r2SCAN predicts that ordered Mg0.5Hg0.25Zn0.25Te (space group P3m1) has a lowest optical phonon at the zone centre (negative if imaginary) of 21.35 cm⁻¹, a mean lattice thermal conductivity at 300 K of 2.388 W/(m K), a lattice thermal conductivity across the c axis at 300 K of 2.908 W/(m K) and a mean lattice thermal conductivity at 300 K with a single isotope of each element of 2.440 W/(m K).
PBEsol predicts that BaYTe2F (space group P4/mmm) (remark: doubtful) has a static dielectric constant of 24.9.
rSCAN gives RuCu2 (space group P-3m1) a density of states within about 0.2 eV of the Fermi level of 0.790 states/eV per atom and a mean Fermi velocity of 4.485 10⁵ m/s.
PBEsol gives Sr2SnTe3 (space group Immm) (remark: without LO-TO splitting) a highest zone-center phonon frequency of 140 cm⁻¹.
HSEsol predicts that ordered ScZn0.75Cd0.25Sn (space group Imm2) has a calculated band gap of 0.00 eV.
r²SCAN+rVV10 gives ilmenite cobalt titanate a volume of 10.1 Å³ per atom. In the lab, it shows a volume of 10.31 Å³/atom (diffraction).
HSE06 gives LaPtAs (space group P-6m2) (remark: doubtful: it includes the strain energy of another functional's geometry) a formation energy of -1.53 eV per atom.
PBEsol predicts that In2Al4AsPSb4 (space group Cm) has a bulk modulus of 54 GPa.
HISS+SOC gives ordered In0.375Ga0.375Al0.25N (space group R3m) a calculated band gap of 2.08 eV.
HSE12s predicts that Hg2SnPbAs4 (space group I-42m) has a calculated band gap of 0.00 eV.
r²SCAN-L gives InAl2NSb2 (space group Cm) a calculated band gap of 0.00 eV.
LDA gives Ba2TiPdO6 (space group Fm-3m) a volume of 12.2 Å³ per atom.
PBEsol predicts that TaMnIrAl (space group F-43m) (+1.5% [111] uniaxial strain) (remark: without LO-TO splitting) has a highest zone-center phonon frequency of 320 cm⁻¹.
r²SCAN+D3(BJ) predicts that ZrS2 (zirconium disulfide) (space group P6_3mc) has a volume of 23.0 Å³ per atom.
PBE0 predicts that KZn2BO3Cl2 (space group R32) ((0001)-plane biaxial strain: +1.5%) has a lowest optical phonon at the zone centre (negative if imaginary) of 48.15 cm⁻¹.
HSE06 predicts that Sr2PtSe (space group P4/mmm) has a mean electron effective mass of 0.20 electron masses.
PBEsol predicts that LuLaN2 (space group R-3m) has an elastic constant C44 of 104.1 GPa, a Poisson's ratio (Hill average) of 0.234, a longitudinal speed of sound in a polycrystal of 5.521 km/s, a transverse speed of sound in a polycrystal of 3.253 km/s and an elastic Debye temperature of 431.3 K.
vdW-DF-cx predicts that Nb2HgCl6 (space group C2/m) (remark: doubtful: it includes the strain energy of another functional's geometry) has a formation energy of -1.23 eV per atom.
HSE06 predicts that La2Ag3Al (space group Cm) has a volume of 24.6 Å³ per atom.
PBEsol predicts that BaSr3SbBr5 (space group Imm2) ((010)-plane biaxial strain: -1.6%) has a volume of 35.4 Å³ per atom.
r²SCAN+SOC predicts that V5Ag (space group P2/m) has a density of states within about 0.4 eV of the Fermi level of 0.970 states/eV per atom.
PBEsol gives SrPb5Te6 (space group C2/m) (remark: doubtful) a mean electronic relative permittivity of 20.97 and a long-wavelength refractive index (mean over directions) of 4.579.
r2SCAN gives BeZnSnPbBi4 (space group I-4) a density of states within about 0.2 eV of the Fermi level of 0.130 states/eV per atom.
SCAN+rVV10 predicts that HfNbVN3 (space group Cm) (remark: doubtful: it includes the strain energy of another functional's geometry) has a formation energy of -1.43 eV per atom.